Relaxed structures from a DFT study of interstitial N in In2O3 (Ia-3)

They can include metastable forms, forms that only their symmetry keeps from distorting, and reference structures, such as a clean host or a free molecule. Many lattices were held, and may come from another functional.

A supercell with the defect (32 In, 1 N and 48 O atoms, charge +3), relaxed in r2SCAN:
81
Lattice="0 0 -10.1756 0 10.1756 0 10.1756 0 0" pbc="T T T"
O 3.707 1.351 -9.229
O 6.5 3.749 -9.209
O 8.846 8.801 -9.163
O 1.367 6.616 -9.13
O 9.171 1.463 -8.911
O 0.958 3.748 -8.863
O 4.076 8.671 -8.891
O 3.721 4.118 -8.764
O 8.769 5.976 -8.781
O 6.042 6.519 -8.843
O 6.413 0.961 -8.741
O 1.337 9.671 -8.556
In 5.098 2.595 -7.986
In 9.968 7.42 -7.847
N 0.616 0.002 -7.629
In 3.361 0 -7.631
In 7.971 0 -7.631
In 2.214 5.088 -7.631
In 7.21 5.088 -7.631
In 9.967 2.756 -7.416
In 5.098 7.58 -7.277
O 1.339 0.504 -6.703
O 8.769 4.2 -6.482
O 3.721 6.057 -6.499
O 6.414 9.214 -6.521
O 4.079 1.505 -6.373
O 6.042 3.656 -6.42
O 0.959 6.426 -6.4
O 9.173 8.714 -6.353
O 8.847 1.374 -6.1
O 1.368 3.558 -6.133
O 6.5 6.427 -6.054
O 3.708 8.824 -6.034
In 7.621 2.895 -5.081
In 5.094 5.106 -5.069
In 2.538 7.291 -5.067
In 5.113 0.002 -5.032
In 2.593 2.287 -4.988
In 0.009 5.045 -5.038
In 7.592 7.929 -5.042
In 10.008 0.003 -4.892
O 6.539 1.34 -4.132
O 3.678 3.795 -4.096
O 8.754 6.409 -4.101
O 1.389 8.845 -4.099
O 0.996 1.428 -3.813
O 9.205 3.635 -3.757
O 6.434 4.118 -3.662
O 1.353 6.047 -3.656
O 4.113 6.535 -3.748
O 6.054 8.744 -3.734
O 3.761 0.999 -3.639
O 8.788 9.14 -3.557
In 5.115 2.573 -2.875
In 0.013 7.591 -2.871
In 2.227 0 -2.543
In 7.237 0 -2.543
In 2.901 5.087 -2.544
In 7.968 5.088 -2.544
In 0.013 2.585 -2.217
In 5.115 7.602 -2.212
O 8.789 1.035 -1.531
O 6.054 1.431 -1.352
O 1.353 4.128 -1.43
O 6.435 6.058 -1.426
O 3.761 9.177 -1.448
O 4.112 3.641 -1.34
O 9.206 6.541 -1.33
O 0.995 8.748 -1.274
O 1.39 1.33 -0.987
O 8.754 3.767 -0.987
O 3.678 6.381 -0.992
O 6.538 8.835 -0.955
In 10.007 10.173 -0.193
In 2.592 7.888 -0.1
In 5.113 10.173 -0.054
In 7.592 2.247 -0.046
In 2.538 2.884 -0.02
In 0.008 5.13 -0.049
In 5.094 5.069 -0.018
In 7.621 7.28 -0.006

A supercell with the defect (64 In, 1 N and 96 O atoms, charge +3), relaxed in r2SCAN:
161
Lattice="-10.1756 -10.1756 0 -10.1756 0 -10.1756 0 -10.1756 -10.1756" pbc="T T T"
O -11.604 -11.517 -19.375
O -14.299 -13.829 -19.015
O -16.612 -16.215 -18.926
In -13.097 -15.235 -17.81
In -12.372 -10.176 -17.807
In -10.176 -7.622 -17.472
In -15.234 -12.771 -17.441
O -16.621 -14.273 -16.676
O -13.947 -11.132 -16.697
O -8.841 -9.202 -16.685
O -16.242 -18.93 -16.606
O -14.299 -16.685 -16.604
O -11.145 -11.613 -16.596
O -18.923 -16.607 -16.241
O -13.837 -13.92 -16.213
O -11.604 -8.835 -16.239
In -12.702 -12.383 -15.258
In -10.175 -10.171 -15.256
In -7.631 -7.973 -15.268
In -12.737 -17.452 -15.25
In -15.271 -15.265 -15.249
In -10.167 -15.274 -15.236
In -17.813 -13.058 -15.243
In -15.228 -10.176 -15.194
In -10.171 -5.114 -15.243
O -13.809 -19.02 -14.317
O -16.694 -16.603 -14.293
O -11.596 -13.93 -14.28
O -8.747 -11.53 -14.251
O -13.836 -8.822 -14.282
O -11.136 -16.709 -13.928
O -16.239 -13.824 -13.919
O -14.277 -11.62 -13.907
O -9.191 -8.751 -13.906
O -11.15 -6.518 -13.925
O -13.92 -16.236 -13.83
O -19.003 -14.288 -13.832
O -8.823 -14.305 -13.837
O -11.507 -11.152 -13.816
O -6.414 -9.199 -13.831
In -15.264 -17.8 -13.075
In -10.171 -12.728 -13.064
In -17.457 -15.263 -12.719
In -12.379 -15.263 -12.719
In -13.086 -10.189 -12.733
In -7.958 -10.16 -12.724
In -2.91 -10.162 -12.706
In -12.375 -5.088 -12.719
In -10.171 -17.799 -12.375
In -15.264 -12.727 -12.365
In -5.054 -12.743 -12.401
In -10.165 -7.6 -12.395
O -11.573 -9.145 -11.683
O -11.507 -19.375 -11.622
O -8.823 -16.222 -11.603
O -13.92 -14.29 -11.608
O -16.59 -11.152 -11.607
O -6.427 -11.169 -11.619
O -8.827 -6.063 -11.606
O -11.137 -13.819 -11.511
O -19.366 -11.6 -11.533
O -14.309 -8.762 -11.514
O -4.102 -8.731 -11.532
O -6.063 -6.528 -11.519
O -11.15 -3.658 -11.514
O -9.189 -11.607 -11.437
O -11.596 -16.597 -11.159
O -6.487 -13.967 -11.17
O -3.66 -11.529 -11.157
O -16.694 -13.924 -11.146
O -13.808 -11.506 -11.123
O -8.783 -8.861 -11.115
O -11.6 -6.422 -11.148
In -10.339 -10.174 -10.361
In -7.578 -12.464 -10.281
In -7.629 -17.463 -10.176
In -15.271 -15.262 -10.19
In -10.167 -15.253 -10.204
In -12.737 -13.074 -10.189
In -17.806 -12.378 -10.171
In -15.271 -10.177 -10.162
In -5.052 -10.175 -10.245
In -2.526 -7.968 -10.181
In -12.772 -7.938 -10.213
In -7.637 -7.293 -10.196
In -15.245 -5.109 -10.178
In -10.171 -5.062 -10.196
In -12.71 -2.885 -10.17
O -11.502 -11.55 -9.17
O -16.697 -8.824 -9.199
O -6.463 -8.836 -9.235
O -13.844 -6.428 -9.187
O -3.662 -6.431 -9.225
O -8.748 -3.744 -9.198
O -8.8 -13.747 -9.146
O -6.087 -11.687 -8.889
O -11.172 -8.729 -8.897
O -9.213 -6.5 -8.854
O -9.203 -16.626 -8.838
O -11.575 -14.361 -8.789
O -14.299 -13.841 -8.835
O -16.241 -11.597 -8.833
O -0.97 -8.739 -8.843
O -6.445 -6.078 -8.763
O -8.841 -0.974 -8.754
O -13.907 -9.2 -8.747
O -3.771 -9.219 -8.743
O -11.521 -4.128 -8.742
O -8.826 -10.76 -8.513
In -15.278 -7.631 -7.963
In -5.059 -7.58 -7.997
In -10.176 -2.554 -7.967
In -10.371 -12.914 -7.869
In -7.966 -15.256 -7.62
In -17.48 -10.176 -7.632
In -12.379 -10.176 -7.632
N -9.55 -10.177 -7.633
In -6.797 -10.175 -7.632
In -7.966 -5.095 -7.643
In -2.921 -5.116 -7.629
In -10.371 -7.438 -7.394
In -5.102 -2.544 -7.299
O -8.828 -9.589 -6.755
O -13.907 -11.151 -6.516
O -11.575 -5.99 -6.474
O -1.345 -6.048 -6.521
O -6.436 -4.137 -6.513
O -9.213 -13.851 -6.409
O -11.172 -11.623 -6.366
O -6.088 -8.664 -6.374
O -4.123 -6.522 -6.424
O -9.203 -3.724 -6.425
O -11.503 -8.802 -6.093
O -8.8 -6.604 -6.117
O -3.668 -3.748 -6.076
O -6.521 -1.352 -6.064
O -6.463 -11.515 -6.028
In -15.271 -10.175 -5.101
In -2.534 -7.29 -5.093
In -5.07 -5.067 -5.085
In -7.629 -2.888 -5.088
In -12.772 -12.413 -5.05
In -7.579 -7.888 -4.982
In -10.339 -10.178 -4.904
O -8.782 -11.49 -4.148
O -6.487 -6.384 -4.093
O -1.425 -3.754 -4.114
O -9.19 -8.744 -3.827
O -3.735 -6.055 -3.668
O -6.055 -3.653 -3.75
O -4.133 -1.413 -3.749
O -11.572 -11.206 -3.58
O -6.427 -9.182 -3.644
In -10.165 -12.752 -2.868
In -5.054 -7.608 -2.862
In -7.958 -10.191 -2.54
In -7.277 -5.088 -2.544
O -3.736 -4.121 -1.42
O -6.055 -6.523 -1.338
O -8.747 -8.821 -1.013
In -10.175 -10.18 -0.007

A supercell with the defect (32 In, 1 N and 48 O atoms, charge +3), relaxed in HSE06:
81
Lattice="0 0 -10.1514 0 10.1514 0 10.1514 0 0" pbc="T T T"
O 3.71 1.352 -9.207
O 6.486 3.741 -9.187
O 1.364 6.61 -9.104
O 8.838 8.784 -9.14
O 9.144 1.466 -8.889
O 4.069 8.65 -8.87
O 0.959 3.745 -8.842
O 8.747 5.964 -8.76
O 6.033 6.503 -8.82
O 6.398 0.958 -8.719
O 3.713 4.11 -8.746
O 1.356 9.711 -8.556
In 5.091 2.593 -7.971
In 9.939 7.395 -7.825
N 0.656 0.002 -7.612
In 3.388 0 -7.613
In 7.956 0 -7.614
In 2.209 5.076 -7.613
In 7.191 5.076 -7.613
In 9.939 2.756 -7.402
In 5.091 7.558 -7.256
O 1.358 0.441 -6.669
O 8.747 4.188 -6.467
O 3.713 6.042 -6.481
O 6.399 9.193 -6.507
O 4.071 1.502 -6.357
O 6.033 3.648 -6.407
O 0.96 6.406 -6.385
O 9.145 8.687 -6.339
O 8.838 1.368 -6.087
O 1.364 3.541 -6.123
O 6.486 6.41 -6.039
O 3.71 8.799 -6.019
In 7.607 2.887 -5.069
In 5.085 5.093 -5.056
In 2.537 7.271 -5.053
In 5.108 -0.001 -5.017
In 2.593 2.284 -4.973
In 0.009 5.034 -5.026
In 7.578 7.909 -5.031
In 9.985 10.146 -4.878
O 6.528 1.337 -4.121
O 3.673 3.785 -4.083
O 8.736 6.393 -4.086
O 1.39 8.818 -4.08
O 0.999 1.42 -3.81
O 9.187 3.627 -3.751
O 6.424 4.104 -3.654
O 4.106 6.517 -3.738
O 6.049 8.723 -3.724
O 3.757 0.998 -3.632
O 1.353 6.032 -3.65
O 8.772 9.117 -3.548
In 5.108 2.567 -2.868
In 0.017 7.571 -2.862
In 2.226 0 -2.538
In 7.225 0 -2.538
In 2.898 5.076 -2.538
In 7.952 5.076 -2.538
In 0.017 2.58 -2.214
In 5.108 7.585 -2.208
O 8.772 1.035 -1.528
O 6.049 1.428 -1.351
O 1.353 4.119 -1.425
O 6.424 6.047 -1.421
O 3.757 9.154 -1.444
O 4.106 3.635 -1.338
O 9.187 6.525 -1.325
O 0.998 8.731 -1.265
O 1.391 1.334 -0.995
O 8.736 3.758 -0.991
O 3.674 6.367 -0.993
O 6.527 8.815 -0.954
In 9.985 0.006 -0.197
In 5.108 0.001 -0.059
In 0.009 5.117 -0.05
In 2.592 7.867 -0.103
In 7.578 2.243 -0.045
In 2.537 2.88 -0.023
In 5.085 5.059 -0.02
In 7.607 7.264 -0.007

A supercell with the defect (32 In, 1 N and 48 O atoms, charge +3), relaxed in PBEsol:
81
Lattice="0 0 -10.1698 0 10.1698 0 10.1698 0 0" pbc="T T T"
O 3.716 1.354 -9.225
O 6.5 3.747 -9.203
O 8.847 8.795 -9.159
O 1.369 6.613 -9.123
O 9.168 1.458 -8.904
O 0.965 3.746 -8.857
O 4.079 8.665 -8.887
O 3.722 4.115 -8.762
O 8.767 5.972 -8.779
O 6.044 6.514 -8.838
O 6.417 0.961 -8.738
O 1.341 9.707 -8.572
In 5.101 2.592 -7.984
In 9.963 7.415 -7.844
N 0.619 0.004 -7.624
In 3.361 0 -7.627
In 7.979 0.001 -7.627
In 2.215 5.085 -7.627
In 7.207 5.085 -7.627
In 9.962 2.755 -7.411
In 5.101 7.578 -7.271
O 1.345 0.463 -6.676
O 8.767 4.198 -6.476
O 3.723 6.055 -6.493
O 6.419 9.208 -6.516
O 4.082 1.505 -6.368
O 6.044 3.655 -6.417
O 0.965 6.422 -6.397
O 9.171 8.714 -6.352
O 8.848 1.376 -6.095
O 1.37 3.555 -6.132
O 6.5 6.423 -6.051
O 3.718 8.815 -6.03
In 7.62 2.894 -5.078
In 5.096 5.104 -5.067
In 2.542 7.286 -5.064
In 5.117 0.003 -5.034
In 2.597 2.286 -4.985
In 0.015 5.041 -5.036
In 7.593 7.927 -5.041
In 10.005 0.005 -4.887
O 6.536 1.342 -4.126
O 3.684 3.792 -4.092
O 8.757 6.407 -4.1
O 1.391 8.839 -4.094
O 1.002 1.428 -3.808
O 9.202 3.636 -3.755
O 6.436 4.115 -3.662
O 1.358 6.044 -3.658
O 4.114 6.529 -3.746
O 6.055 8.74 -3.733
O 3.763 0.998 -3.641
O 8.785 9.133 -3.556
In 5.117 2.571 -2.874
In 0.019 7.586 -2.871
In 2.229 0 -2.542
In 7.234 0 -2.542
In 2.905 5.085 -2.543
In 7.97 5.085 -2.543
In 0.019 2.584 -2.214
In 5.117 7.598 -2.21
O 8.786 1.036 -1.529
O 6.055 1.428 -1.351
O 1.358 4.126 -1.426
O 6.437 6.055 -1.423
O 3.763 9.171 -1.445
O 4.113 3.641 -1.34
O 9.203 6.535 -1.331
O 1.001 8.742 -1.276
O 1.392 1.331 -0.989
O 8.757 3.764 -0.987
O 3.685 6.378 -0.994
O 6.536 8.828 -0.957
In 10.005 10.166 -0.196
In 2.596 7.883 -0.101
In 5.116 10.166 -0.051
In 7.592 2.243 -0.045
In 2.542 2.884 -0.021
In 0.014 5.128 -0.049
In 5.096 5.066 -0.019
In 7.62 7.275 -0.006
